Calculated properties

[SevenNet-l3i5+D3(BJ) (machine-learned potential)] ZnAl2SnO6 (No. 164), (0001) biaxial strain, ε = +1%: lowest optical phonon at the zone centre (negative if imaginary) = 65.59 cm⁻¹
[r²SCAN] SnSb2Se2Te2, atomically thin sheet, +3.2% uniaxial strain along the shortest lattice vector (remark: doubtful): electron affinity = 4.52 eV
[rSCAN] InLiMn2O4 (Pmm2): density of states within about 0.2 eV of the Fermi level = 0.064 states/eV per atom, spin polarisation near the Fermi level = 77.44 %, largest spin moment on one atom = 4.504 μB
[GGA-PBE] Pr2Mn4Co13 (No. 160): volume = 13.4 Å³/atom
[LDA] fluorite-type CoSi2 (Fm-3m), at 5 GPa: density of states within about 0.2 eV of the Fermi level = 0.324 states/eV per atom, mean Fermi velocity = 7.733 10⁵ m/s
[HSE06@PBE] MgGeO2 (No. 36): calculated band gap = 2.77 eV
[GGA-PBEsol] Hf5TiN6 (No. 123), +1% uniaxial deformation along [100]: density of states within about 0.4 eV of the Fermi level = 0.334 states/eV per atom, energy relative to the unstrained cell = 1.246 meV/atom, uniaxial stress, positive in tension = 3.697 GPa
[GGA-PBEsol] MoSSe (No. 187), under biaxial strain of +3.6% in the (0001) plane, other dimensions fixed (remark: doubtful: the gap is so narrow that the bands may be crossed or inverted): calculated smallest direct gap = 0.482 eV
[SevenNet-l3i5+D3(BJ) (machine-learned potential)] Ca2HfZrO6 (No. 123) (remark: without LO-TO splitting): highest zone-center phonon frequency = 812 cm-1
[SevenNet-l3i5 (machine-learned potential)] PbOSe (No. 198): lowest optical phonon at the zone centre (negative if imaginary) = 21.71 cm⁻¹
[MACE-MPA-0 (machine-learned potential)] Rb4PtNiH4 (No. 123): shear modulus (Hill average) = 6.20 GPa, Young's modulus (Hill average) = 16.21 GPa, elastic constant C11 = 26.44 GPa, elastic constant C12 = 13.00 GPa, elastic constant C13 = 6.41 GPa, elastic constant C33 = 22.92 GPa
[PET-OMat-S (machine-learned potential)] Cu2GaScSe4 (No. 82): shear modulus (Hill average) = 16.53 GPa, Young's modulus (Hill average) = 45.39 GPa, elastic constant C11 = 71.65 GPa, elastic constant C12 = 51.86 GPa, elastic constant C13 = 52.76 GPa, elastic constant C33 = 78.42 GPa
[r²SCAN] Pb2SrTi3O9 (No. 38), in the unit cell of Ba2SrTi3O9: hole mass (harmonic mean over directions) = 0.766 m_e
[LDA] CuBrCl (No. 44): calculated band gap = 0.00 eV
[GGA-PBE] ordered Hf0.4Ti0.6O2 (No. 166), external pressure of 10 GPa: calculated band gap = 1.55 eV
[GFN1-xTB (tight binding)] WSi3C4 (P3m1): volume = 11.9 Å³/atom
[r²SCAN] Pt6TiSi2 (P-6), -1% biaxial strain in the (0001) plane: lattice constant a = 6.612 Å, lattice constant c = 3.552 Å, density = 15.74 g/cm³, mean distance to the nearest neighbour = 2.472 Å, shortest distance from Ti to its first shell of neighbours = 2.477 Å, longest distance from Ti to its first shell of neighbours = 2.718 Å
[MACE-MPA-0 (machine-learned potential)] RbSn2N3O12 (No. 148): shear modulus (Hill average) = 49.46 GPa, Young's modulus (Hill average) = 123.1 GPa, elastic constant C11 = 131.5 GPa, elastic constant C12 = 41.71 GPa, elastic constant C13 = 53.90 GPa, elastic constant C33 = 168.5 GPa
[PBEsol+D3(BJ)] GeP, atomically thin sheet: ionization energy = 5.61 eV
[PET-OMat-S (machine-learned potential)] RuNiSi4 (No. 123): volume = 14.3 Å³/atom
[GW (G0W0@PBE)] ZnSe: calculated band gap = 2.63 eV; vs experimental value: band gap 2.58 eV (298 K)
[LDA] ordered Mo0.75W0.25Se2 (No. 25), under biaxial strain of +1.5% in the (010) plane, other dimensions fixed: hole mass (harmonic mean over directions) = 0.832 m_e
[PBE+D3(BJ)] BiAsN2F2 (No. 15): shortest distance from As to its first shell of neighbours = 1.731 Å, longest distance from As to its first shell of neighbours = 1.801 Å
[PBE+U] Ca2V2CrO8 (No. 12): volume = 12.3 Å³/atom
[PET-OMat-S (machine-learned potential)] Fe2CoMn (R3m): volume = 10.4 Å³/atom
[GGA-PBE] La2PtO4 (I4/mmm), at 2 GPa: volume = 15.0 Å³/atom
[GGA-PBEsol] Sn5SSe2Te2 (Imm2), +3% biaxial strain in the (100) plane: energy relative to the unstrained cell = 11.87 meV/atom, mean in-plane stress, positive in tension = 2.178 GPa
[PET-OMat-S (machine-learned potential)] FeGeO3 (No. 15), (001) biaxial strain, ε = -1.5% (remark: doubtful: it relaxed to a cell whose proportions differ from the given one's by over 8%): energy relative to the unstrained cell = 3.037 meV/atom, mean in-plane stress, positive in tension = -2.701 GPa
[GGA-PBEsol] Pd2AgRu (No. 225) (remark: without LO-TO splitting): highest zone-center phonon frequency = 193 cm-1
[PBE+D3(BJ)] ordered MoSe0.5Te1.5 (No. 156), (0001) biaxial strain, ε = -2.25%: lattice constant a = 3.362 Å, lattice constant c = 13.58 Å, density = 8.164 g/cm³, mean distance to the nearest neighbour = 2.644 Å, shortest distance from Te to its first shell of neighbours = 2.695 Å, longest distance from Te to its first shell of neighbours = 2.707 Å
[SevenNet-l3i5 (machine-learned potential)] K2TaNbS6 (No. 123): elastic constant C44 = 21.88 GPa, Poisson's ratio (Hill average) = 0.315, longitudinal speed of sound in a polycrystal = 5.483 km/s, transverse speed of sound in a polycrystal = 2.852 km/s, elastic Debye temperature = 333.7 K
[PBE0@PBE] WSSe (P-6m2): calculated smallest direct gap = 2.163 eV; vs experimental value: WSSe (alloy, P63/mmc): optical gap 1.77 eV (1 layer, micro-photoluminescence peak)